Calculated properties

When ordered Al0.5In0.5N (No. 156) is calculated with PBEsol, the V/N is 12.9 Å^3/atom.
We ran PBEsol on YZnGa (Imm2) (-3% uniaxial strain along [001]) and found that its V/N is 19.0 Å^3/atom.
When Ti3Mo4 (No. 139) (at p = 5 GPa) is calculated with HSE06, the V/N is 15.4 Å^3/atom.
When barium magnesium tantalate (No. 164) (at p = 6 GPa) is calculated with r2SCAN, the V/N is 13.2 Å^3/atom. Measurements on Ba3MgTa2O9 (P-3m1) at ambient pressure find a volume of 13.65 Å³/atom (diffraction).
When V4Fe5Ga (No. 123) is calculated with PBEsol, the V/N is 11.4 Å^3/atom.
When Ta2TiSi2C5 (P3m1) is calculated with PBEsol, the V/N is 12.3 Å^3/atom.
When Pb7Se3Te4 (No. 166) (+0.8% uniaxial deformation along [0001]) is calculated with r2SCAN, the V/N is 32.6 Å^3/atom.
When Mg4PbP2Sb2 (No. 123) is calculated with PET-OMat-S (machine-learned potential), the V/N is 27.6 Å^3/atom.